DFT results

When a K-for-Sr substitution in cubic perovskite strontium ferrate(IV) (Pm-3m) (substituted fraction x = 1/8) is calculated with MVS (remark: doubtful), the total spin magnetic moment of the cell is 31.21 Bohr magnetons.
We ran PBEsol on the (100) surface plane of monoclinic Ga3P2As (C2/m) (11.8 Å thick film) and found that its electron affinity is 4.0 eV.
We ran r²SCAN on a neutral Sc vacancy (site 3 of 3) in monoclinic Sc2GeO5 (C2/c) (supercell size: 48 atoms) (remark: doubtful: two programs disagree under PBEsol) and found that its total spin magnetic moment of the cell is 3 Bohr magnetons.
When Mn substituting for Cu in CuAlTe2 (I-42d) (1 in 8) is calculated with vdW-DF2 (remark: doubtful: it includes the strain energy of another functional's geometry), the substitutional energy is 0.9 eV.
We ran HISS on a two-dimensional (2D) nanosheet of rhombohedral MoSSe (R3m) (2-layer) and found that its effective mass of electrons is 0.41 m₀.
We ran vdW-DF-cx on tetragonal In5CP4 (I4/m) and found that its calculated E_gap is 0.0 eV.
We ran MACE-MPA-0 (machine-learned potential) on Sc4CN (C2/m) (remark: without LO-TO splitting) and found that its highest phonon wavenumber at q = 0 (without LO–TO splitting) is 504 cm^-1.
When a Si-for-Sb substitution in rhombohedral BaRh2Sb (R-3m) (substituted fraction x = 1/8) is calculated with r2SCAN+rVV10, the density of states within about 0.4 eV of the Fermi energy is 0.453 states/eV per atom.
We ran optPBE-vdW on orthorhombic TiBr2Cl (Ama2) (remark: doubtful) and found that its spin polarization near the Fermi level is 21.43 %.
We ran HSE06 on the (11-20) surface plane of rhombohedral In5N3P2 (R3m) (5.6 Å thick film) and found that its calculated smallest direct gap is 1.357 eV.
When the (311) surface plane of body-centered cubic gold (9.3 Å thick film) is calculated with HISS, the calculated E_gap is 0.0 eV. In the lab, bulk Au (Fm-3m) shows a band gap of 0 eV (a metal, no gap).
When LaY2Sc2 (P4/mbm) is calculated with PET-OMat-S (machine-learned potential) (remark: without LO-TO splitting), the highest phonon wavenumber at q = 0 (without LO–TO splitting) is 224 cm^-1.
When tetragonal Sr2Pd4CuGa3 (P-4m2) is calculated with LAK (remark: doubtful: it includes the strain energy of another functional's geometry), the formation energy is -0.6 eV per atom.
We ran vdW-DF-cx on the (10-10) surface of Zr3Co2PdAl3 (P-62m) (18.0 Å film) (remark: doubtful: it includes the strain energy of another functional's geometry) and found that its surface energy γ is 2.5 J/m².
When the (110) surface plane of cubic CsVCl6 (F-43m) (17.7 Å thick film) is calculated with LDA, the electron affinity is 6.3 eV.
When triclinic CsLaTeS (P1) is calculated with HSE06, the formation energy is -1.9 eV per atom.